{"formula": "holmium technetium germanide Ho₄TcGe", "sg": "No. 129", "xc": "the learned potential PET-OMat, at its own relaxed structure and not DFT's", "volume in a learned potential, at its own relaxed structure [Å³ per atom]": 24.87, "formation energy in a learned potential, at its own relaxed structures [eV per atom]": -0.259, "energy above rivals in a learned potential, at its own relaxed structures [meV per atom]": 160}
{"formula": "SrCu3F4", "sg": "P2/c", "xc": "the learned potential PET-MAD, at its own relaxed structure and not DFT's", "volume in a learned potential, at its own relaxed structure [Å³ per atom]": 13.85, "formation energy in a learned potential, at its own relaxed structures [eV per atom]": -2.081, "energy above rivals in a learned potential, at its own relaxed structures [meV per atom]": 158}
{"formula": "Sr2Si", "sg": "P-62m", "xc": "the learned potential PET-MAD, at its own relaxed structure and not DFT's", "volume in a learned potential, at its own relaxed structure [Å³ per atom]": 33.42, "formation energy in a learned potential, at its own relaxed structures [eV per atom]": -0.431, "energy above rivals in a learned potential, at its own relaxed structures [meV per atom]": 48, "expt.": "Sr2Si (Pnma): volume 33.35 Å³/atom (diffraction), formation enthalpy -119.1 kJ/mol (powder, 298 K, Knudsen effusion mass spectrometry and weight loss)"}
{"formula": "cobalt phosphide Co₃P₄", "sg": "No. 12", "xc": "the learned potential PET-OMATPES, at its own relaxed structure and not DFT's", "volume in a learned potential, at its own relaxed structure [Å³ per atom]": 12.08, "formation energy in a learned potential, at its own relaxed structures [eV per atom]": -0.427, "energy above rivals in a learned potential, at its own relaxed structures [meV per atom]": 91}
{"formula": "Ag₃CuPO₄", "sg": "No. 14", "xc": "the learned potential PET-MAD, at its own relaxed structure and not DFT's", "volume in a learned potential, at its own relaxed structure [Å³ per atom]": 13.45, "formation energy in a learned potential, at its own relaxed structures [eV per atom]": -1.090, "energy above rivals in a learned potential, at its own relaxed structures [meV per atom]": 37}
{"formula": "Ta6Sn5", "sg": "P63/mmc", "xc": "the learned potential PET-MAD, at its own relaxed structure and not DFT's", "volume in a learned potential, at its own relaxed structure [Å³ per atom]": 19.72, "formation energy in a learned potential, at its own relaxed structures [eV per atom]": 0.044, "energy above rivals in a learned potential, at its own relaxed structures [meV per atom]": 102}
{"formula": "Bi2O3", "sg": "Pnma", "xc": "the learned potential PET-MAD, at its own relaxed structure and not DFT's", "volume in a learned potential, at its own relaxed structure [Å³ per atom]": 18.07, "formation energy in a learned potential, at its own relaxed structures [eV per atom]": -1.247, "energy above rivals in a learned potential, at its own relaxed structures [meV per atom]": 36, "expt.": "Bi2O3 (P-421c): volume 16.91 Å³/atom (diffraction); Bi2O3 (monoclinic, P21/c): formation enthalpy -1.19 eV/atom (298 K)"}
{"formula": "iridium oxide Ir₅O₈", "sg": "No. 2", "xc": "the learned potential PET-MAD, at its own relaxed structure and not DFT's", "volume in a learned potential, at its own relaxed structure [Å³ per atom]": 11.02, "formation energy in a learned potential, at its own relaxed structures [eV per atom]": -0.721, "energy above rivals in a learned potential, at its own relaxed structures [meV per atom]": 152}
{"formula": "Zr4Ta7Zn4", "sg": "Pnnm", "xc": "the learned potential PET-MAD, at its own relaxed structure and not DFT's", "volume in a learned potential, at its own relaxed structure [Å³ per atom]": 18.06, "formation energy in a learned potential, at its own relaxed structures [eV per atom]": -0.033, "energy above rivals in a learned potential, at its own relaxed structures [meV per atom]": 147}
{"formula": "intermetallic BaZn", "sg": "No. 194", "xc": "the learned potential PET-MAD, at its own relaxed structure and not DFT's", "volume in a learned potential, at its own relaxed structure [Å³ per atom]": 34.47, "formation energy in a learned potential, at its own relaxed structures [eV per atom]": -0.199, "energy above rivals in a learned potential, at its own relaxed structures [meV per atom]": -10}
{"formula": "yttrium nickel fluoride YNi₂F₇", "sg": "No. 74", "xc": "the learned potential PET-OMATPES, at its own relaxed structure and not DFT's", "volume in a learned potential, at its own relaxed structure [Å³ per atom]": 12.77, "formation energy in a learned potential, at its own relaxed structures [eV per atom]": -3.037, "energy above rivals in a learned potential, at its own relaxed structures [meV per atom]": 114}
{"formula": "K3BN2", "sg": "I4/mmm", "xc": "the learned potential PET-MAD, at its own relaxed structure and not DFT's", "volume in a learned potential, at its own relaxed structure [Å³ per atom]": 19.72, "formation energy in a learned potential, at its own relaxed structures [eV per atom]": -0.537, "energy above rivals in a learned potential, at its own relaxed structures [meV per atom]": 46}
{"formula": "MgPtMoO6", "sg": "P321", "xc": "the learned potential PET-MAD, at its own relaxed structure and not DFT's", "volume in a learned potential, at its own relaxed structure [Å³ per atom]": 10.45, "formation energy in a learned potential, at its own relaxed structures [eV per atom]": -1.738, "energy above rivals in a learned potential, at its own relaxed structures [meV per atom]": 125}
{"formula": "Sr₄C₃S₂", "sg": "No. 63", "xc": "the learned potential PET-MAD, at its own relaxed structure and not DFT's", "volume in a learned potential, at its own relaxed structure [Å³ per atom]": 23.70, "formation energy in a learned potential, at its own relaxed structures [eV per atom]": -1.123, "energy above rivals in a learned potential, at its own relaxed structures [meV per atom]": 84}
{"formula": "Zn2OTe", "sg": "P1", "xc": "the learned potential PET-MAD, at its own relaxed structure and not DFT's", "volume in a learned potential, at its own relaxed structure [Å³ per atom]": 20.23, "formation energy in a learned potential, at its own relaxed structures [eV per atom]": -1.045, "energy above rivals in a learned potential, at its own relaxed structures [meV per atom]": 83}
{"formula": "yttrium hafnium tin nitride Y₂Hf₂SnN₆", "sg": "No. 12", "xc": "the learned potential PET-MAD, at its own relaxed structure and not DFT's", "volume in a learned potential, at its own relaxed structure [Å³ per atom]": 13.82, "formation energy in a learned potential, at its own relaxed structures [eV per atom]": -1.446, "energy above rivals in a learned potential, at its own relaxed structures [meV per atom]": 79}
{"formula": "uranium platinum silicide U₂Pt₃Si", "sg": "No. 194", "xc": "the learned potential PET-OMATPES, at its own relaxed structure and not DFT's", "volume in a learned potential, at its own relaxed structure [Å³ per atom]": 18.18, "formation energy in a learned potential, at its own relaxed structures [eV per atom]": -0.878, "energy above rivals in a learned potential, at its own relaxed structures [meV per atom]": 84}
{"formula": "Mn2SnSiO6", "sg": "Pnma", "xc": "the learned potential PET-OMATPES, at its own relaxed structure and not DFT's", "volume in a learned potential, at its own relaxed structure [Å³ per atom]": 11.91, "formation energy in a learned potential, at its own relaxed structures [eV per atom]": -2.182, "energy above rivals in a learned potential, at its own relaxed structures [meV per atom]": 81}
{"formula": "Au2WSiTe5", "sg": "P-1", "xc": "the learned potential PET-MAD, at its own relaxed structure and not DFT's", "volume in a learned potential, at its own relaxed structure [Å³ per atom]": 28.87, "formation energy in a learned potential, at its own relaxed structures [eV per atom]": -0.076, "energy above rivals in a learned potential, at its own relaxed structures [meV per atom]": 67}
{"formula": "zirconium carbide Zr₃C", "sg": "No. 62", "xc": "the learned potential PET-MAD, at its own relaxed structure and not DFT's", "volume in a learned potential, at its own relaxed structure [Å³ per atom]": 17.97, "formation energy in a learned potential, at its own relaxed structures [eV per atom]": -0.275, "energy above rivals in a learned potential, at its own relaxed structures [meV per atom]": 275}
{"formula": "gallium oxide GaO", "sg": "No. 61", "xc": "the learned potential PET-MAD, at its own relaxed structure and not DFT's", "volume in a learned potential, at its own relaxed structure [Å³ per atom]": 14.33, "formation energy in a learned potential, at its own relaxed structures [eV per atom]": -1.745, "energy above rivals in a learned potential, at its own relaxed structures [meV per atom]": -2}
{"formula": "niobium germanide NbGe₂", "sg": "No. 63", "xc": "the learned potential PET-MAD, at its own relaxed structure and not DFT's", "volume in a learned potential, at its own relaxed structure [Å³ per atom]": 16.52, "formation energy in a learned potential, at its own relaxed structures [eV per atom]": -0.239, "energy above rivals in a learned potential, at its own relaxed structures [meV per atom]": 92, "expt.": "NbGe2 (P6222): formation enthalpy -20.8 kcal/mol, or -0.301 eV/atom (298 K)"}
{"formula": "platinum phosphide Pt₃P₄", "sg": "No. 14", "xc": "the learned potential PET-MAD, at its own relaxed structure and not DFT's", "volume in a learned potential, at its own relaxed structure [Å³ per atom]": 16.66, "formation energy in a learned potential, at its own relaxed structures [eV per atom]": -0.265, "energy above rivals in a learned potential, at its own relaxed structures [meV per atom]": 438}
{"formula": "SiCO₄", "sg": "No. 82", "xc": "the learned potential PET-MAD, at its own relaxed structure and not DFT's", "volume in a learned potential, at its own relaxed structure [Å³ per atom]": 10.32, "formation energy in a learned potential, at its own relaxed structures [eV per atom]": -1.951, "energy above rivals in a learned potential, at its own relaxed structures [meV per atom]": 242}